Simulation summary

[PBE0@PBE] CdCl2 (cadmium chloride) [R-3m], 2D sheet, N = 2 layers: calculated lowest direct bandgap = 5.806 eV; vs experimental value: bulk CdCl2 (R-3m): band gap 6.4 eV (single crystal, near-normal-incidence reflectance)
[PBE] eta-Sn4Au [Ccce], (001) surface plane, 10.0 Å thick film (remark: doubtful): density of states N(E) averaged over approximately E_F ± 0.2 eV = 0.463 states/eV per atom
[PBE] HgMgSeTe [R3m], (11-20) surface plane, 8.9 Å thick film: calculated energy band gap = 1.5 eV
[PBEsol] GaInNSb [R3m], (11-20) surface plane, 9.7 Å thick film: surface energy σ = 0.3 J/m2
[LDA] Zr4Co7Si6 [Im-3m], Pt substituting for Co (6-fold site), 1 in 14 (remark: doubtful: it includes the strain energy of another functional's geometry): ΔE_sub = -1.0 eV
[LDA] ordered In0.75Ga0.25Se [P3m1], neutral Vac_Ga, 32-atom cell, chemical potentials of the pure elements (remark: doubtful: it includes the strain energy of another functional's geometry): ΔE_f = 2.3 eV
[PBEsol] NiTi2 intermetallic [Fm-3m], (111) surface plane, 16.7 Å thick film: surface energy σ = 1.6 J/m2
[PET-MAD-S 1.6+D3(BJ) (machine-learned potential)] 1T-SnSSe, 2D sheet, 1L: enthalpy of formation = -0.4 eV atom⁻¹
[r²SCAN] TaSe2 (tantalum selenide) [C2/m], 2D sheet, N = 2 layers: density of states N(E) averaged over approximately E_F ± 0.2 eV = 0.449 states/eV per atom
[PBE] cubic Gd2O3, neutral O_i, 40-atom host supercell, Gd-rich regime: ΔE_f = 6.8 eV
[r²SCAN] GeSi3C3Sn [P3m1]: density of states N(E) averaged over approximately E_F ± 0.2 eV = 0.106 states/eV per atom
[HSE06@PBE] Ga3P2As [Imm2], (100) surface plane, 3.9 Å thick film: calculated lowest direct bandgap = 2.617 eV